DFT results

HSE gives ordered Ga0.5Al1.5O3 [P-1] a calculated least direct gap of 5.94 eV. Experimentally, Ga0.5Al1.5O3 (alloy, R-3c) has a band gap of 7.88 eV (film, XPS energy-loss onset).

HSE06+D3 predicts that Cd1 P1 Sb1 Sn1 [Cc] has a calculated least direct gap of 0.79 eV, a calculated band gap with spin-orbit coupling of 0.71 eV, a density of 5.61 g/cm³ and an energy above competing phases of 29 meV/atom.

r2SCAN+U predicts that LiMn3O(PO4)3 [P21/m] has a calculated least direct gap of 0.20 eV.

r²SCAN predicts that Mg2 Na3 S6 Sb1 [C2/m] has a calculated least direct gap of 1.50 eV.

HSE predicts that Se5 Tl2 [C2/m] has a calculated least direct gap of 0.84 eV and a calculated band gap with spin-orbit coupling of 0.71 eV.

HSE predicts that inverse perovskite Ba3GeO [Pnma] has a calculated least direct gap of 0.64 eV, a calculated band gap with spin-orbit coupling of 0.63 eV, a density of 5.35 g/cm³ and an energy above competing phases of -24 meV/atom. When it is measured, the optical gap is 0.58 eV (at an unstated temperature, by diffuse reflectance, on a polycrystal) and the band gap is 0.58 eV (orthorhombic inverse perovskite, ceramic, 300 K, diffuse reflectance).

HSE predicts that double perovskite Ba2ScTaO6 [Fm-3m] has a calculated least direct gap of 4.70 eV. Experiment gives it a band gap of 4.66 eV (powder, diffuse reflectance).

HSE gives Ba1 Ga1 La1 O4 [P212121] a calculated least direct gap of 5.70 eV, a density of 6.35 g/cm³ and an energy above competing phases of -1 meV/atom.

HSE predicts that Cu1 Ga1 Mg2 S4 [Pmn21] has a calculated least direct gap of 3.04 eV and a calculated band gap with spin-orbit coupling of 3.03 eV.

HSE gives Rb2Zn3S4 [Ibam] a calculated least direct gap of 3.74 eV, a calculated band gap with spin-orbit coupling of 3.72 eV, a density of 3.72 g/cm³ and an energy above competing phases of -21 meV/atom.

HSE gives Br1 S1 Y1 [Pmmn] a calculated least direct gap of 3.85 eV.

HSE gives Hg1 K2 Sn1 Te4 [I-42m] a calculated least direct gap of 1.36 eV and a calculated band gap with spin-orbit coupling of 0.93 eV.